Crystal  Space group  Case  Functional  Remark  Result  lab value
PbSi<sub>2</sub>S  No. 8  -  LDA  without LO-TO splitting  highest zone-center phonon frequency 544 cm-1  -
CuVAsO<sub>6</sub>  No. 9  -  PBEsol  -  largest spin moment on one atom 0.624 μB  -
Bi2Sb2Se3Te3  R3m  +2% biaxial strain in the (0001) plane  PBE+D3(BJ)  -  volume 30.3 Å³/atom  -
Sn3Si4C3Ge4  R3m  -  rVV10  -  formation energy 0.39 eV/atom  -
KYTi<sub>2</sub>O<sub>6</sub>  No. 123  at 6 GPa  r²SCAN  -  computed band gap 2.21 eV  -
stannic oxide  No. 180  -  SevenNet-0 (machine-learned potential)  -  volume 23.4 Å³/atom  SnO2 (P42/mnm): volume 11.92 Å³/atom (diffraction)
Ge<sub>5</sub>Si  No. 44  -  r²SCAN  -  hole mass (harmonic mean over directions) 0.095 m_e  -
CaAl2Si2  P-3m1  +2% biaxial strain in the (0001) plane  PBEsol+D3  -  density of states within about 0.2 eV of the Fermi level 0.169 states/eV per atom; energy relative to the unstrained cell 8.268 meV/atom; mean in-plane stress, positive in tension 3.046 GPa  -
Na<sub>2</sub>SnWO<sub>6</sub>  No. 148  +1.5% isotropic strain within the (0001) plane  HSE06@PBE  -  computed band gap 4.57 eV  -
zinc-blende gallium(III) nitride  No. 216  -  PET-OMat-S (machine-learned potential)  -  volume 11.8 Å³/atom  GaN (P63mc): volume 11.52 Å³/atom (diffraction)
TaNb<sub>2</sub>CO<sub>2</sub>  No. 8  +1.5% [010] uniaxial strain  PW91  -  density of states within about 0.2 eV of the Fermi level 0.522 states/eV per atom  -
potassium lanthanum fluoride  No. 187  -  SevenNet-0 (machine-learned potential)  -  formation energy -3.48 eV/atom  -